Computed values

When VWN2 [Imm2] is calculated with PET-OMat-S (machine-learned potential), the bulk modulus is 364 GPa.

When chalcopyrite LiGaTe2 [I-42d] (at 1 GPa) is calculated with optB88-vdW (remark: doubtful), the electron effective mass is 0.20 electron masses.

We ran GGA-PBEsol on Hf2CN [R3m] and found that its phonon-limited resistivity at 300 K is 15.6 μΩ cm.

When δ-TiCu [P4/mmm] is calculated with MACE-MPA-0 (machine-learned potential), the elastic constant C44 is 74.24 GPa and the Poisson's ratio (Hill average) is 0.367. Experimentally, TiCu (amorphous) has a Poisson's ratio of 0.36 (293 K).

When zinc-blende CdS ((001) in-plane biaxial strain of -2.4%) is calculated with GGA-PBE, the volume is 25.7 Å³ per atom. As measured, unstrained CdS (F-43m) has a volume of 24.81 Å³/atom (diffraction).

We ran r²SCAN on wurtzite CdTe [P6₃mc] (under an applied pressure of 3 GPa) and found that its lattice constant a is 4.530 Å, its lattice constant c is 7.449 Å, its density is 6.020 g/cm³, its mean distance to the nearest neighbour is 2.780 Å, its shortest distance from Te to its first shell of neighbours is 2.780 Å and its longest distance from Te to its first shell of neighbours is 2.783 Å. In experiments on CdTe (P63mc) at ambient pressure, a = 4.57, c = 7.47 Å. In experiments on CdTe (wurtzite, P63mc) at ambient pressure, the density is 5.9 g/cm³ (300 K).

When orthorhombic BGaInN₃ [Imm2] is calculated with PET-OMat-S (machine-learned potential), the bulk modulus is 190 GPa.

When hexagonal HfN [P6₃/mmc] is calculated with r²SCAN, the volume is 11.6 Å³ per atom. Experiment gives HfN (Fm-3m) a volume of 11.53 Å³/atom (diffraction).

We ran revPBE on trigonal BGaNP [P3m1] (+3% biaxial (0001) strain at constant perpendicular cell length) and found that its hole mass (harmonic mean over directions) is 0.380 m_e.

When hexagonal BrCu [P6₃mc] is calculated with PET-OMAD-S (machine-learned potential), the elastic constant C44 is 8.10 GPa, the Poisson's ratio (Hill average) is 0.414, the longitudinal speed of sound in a polycrystal is 3.494 km/s, the transverse speed of sound in a polycrystal is 1.339 km/s and the elastic Debye temperature is 161.8 K. In the lab, BrCu (F-43m) shows a longitudinal speed of sound of 3.33 km/s (single crystal, low temperature, resonant Brillouin scattering) and a Debye temperature of 207 K (300 K).

When CSnTi₂ MAX phase (uniaxial strain ∥ [0001]: +2%, transverse dimensions constant) is calculated with LDA, the density of states within about 0.2 eV of the Fermi level is 0.472 states/eV per atom, the energy relative to the unstrained cell is 4.763 meV/atom and the uniaxial stress, positive in tension is 5.372 GPa.

When tetragonal N₃TiZr₂ [I4/mmm] is calculated with PET-OMAD-S (machine-learned potential), the bulk modulus is 238 GPa.

When perovskite KO₃Ta (under an applied pressure of 20 GPa) is calculated with GGA-PBEsol, the calculated smallest direct gap is 2.805 eV. Experiment gives KO3Ta (Pm-3m) at ambient pressure a smallest direct gap of 4.15 eV (295 K, spectroscopic ellipsometry).

When tetragonal SeTeZn₂ [P-4m2] (uniaxial [001] strain of +2%) is calculated with PET-MAD-S 1.6 (machine-learned potential), the mean lattice thermal conductivity at 300 K is 14.81 W/(m K), the lattice thermal conductivity across the c axis at 300 K is 14.81 W/(m K), the lattice thermal conductivity along the c axis at 300 K is 14.83 W/(m K) and the mean lattice thermal conductivity at 300 K with a single isotope of each element is 15.51 W/(m K).

When tetragonal Al₃W₂ [I4/mmm] is calculated with PBE+SOC, the density of states within about 0.2 eV of the Fermi level is 0.494 states/eV per atom.

When rhombohedral C₂SiTi [R3m] (uniaxial [1-100] strain of +1%) is calculated with GGA-PBEsol, the mean transverse strain is -0.236 %.

When rock-salt BaTe (under an applied pressure of 3 GPa) is calculated with GGA-PBEsol, the shear modulus (Hill average) is 20.14 GPa, the Young's modulus (Hill average) is 52.57 GPa, the elastic constant C11 is 112.5 GPa, the elastic constant C12 is 11.24 GPa and the elastic constant C44 is 9.63 GPa.

When sphalerite SeZn ((001) in-plane biaxial strain of +2%) is calculated with PBEsol on HSE06 bands + SOC, the electron mobility at 300 K (mean over directions) is 762.2 cm²/(V s), the electron mobility at 300 K (in the strained plane, on average) is 761.2 cm²/(V s), the electron mobility at 300 K (normal to the strained plane) is 764.3 cm²/(V s), the hole mobility at 300 K (mean over directions) is 99.76 cm²/(V s), the hole mobility at 300 K (in the strained plane, on average) is 82.15 cm²/(V s) and the hole mobility at 300 K (normal to the strained plane) is 135.0 cm²/(V s). As measured, unstrained SeZn (F-43m) has an electron mobility of 600 cm²/(V s) (295 K). As measured, unstrained SeZn (zincblende, F-43m) has a hole mobility of 28 cm²/(V s) (300 K, intrinsic).

We ran vdW-DF-C09 on ZnTe [F-43m] (+3% uniaxial strain along [111], other dimensions held) and found that its calculated band gap is 0.99 eV. In experiments on unstrained ZnTe (cubic, F-43m), the band gap is 2.26 eV (300 K).

When tetragonal BeS₂Sn [P-4m2] is calculated with GGA-PBEsol (remark: doubtful: the cell is unstable against strain in DFT), the elastic constant C11 is 77.38 GPa, the elastic constant C12 is 20.67 GPa, the elastic constant C13 is 48.78 GPa, the elastic constant C33 is 134.9 GPa and the elastic constant C44 is -72.67 GPa.

When A15 GaMo₃ is calculated with LDA, the calculated band gap is 0.00 eV. In experiments on it, the band gap is 0 eV (A15, a metal, no gap).

When rhombohedral GaInN₂ [R-3m] (uniaxial [0001] strain of +2%) is calculated with GFN1-xTB (tight binding), the energy relative to the unstrained cell is 1.884 meV/atom and the uniaxial stress, positive in tension is 2.424 GPa.

When tetragonal GaTiY [P4/nmm] is calculated with PET-OMat-S (machine-learned potential), the shear modulus (Hill average) is 32.88 GPa, the Young's modulus (Hill average) is 85.22 GPa, the elastic constant C11 is 100.5 GPa, the elastic constant C12 is 69.07 GPa, the elastic constant C13 is 44.68 GPa and the elastic constant C33 is 109.9 GPa.

We ran GGA-PBEsol on cubic In₂LiRu [Fm-3m] and found that its bulk modulus is 109 GPa.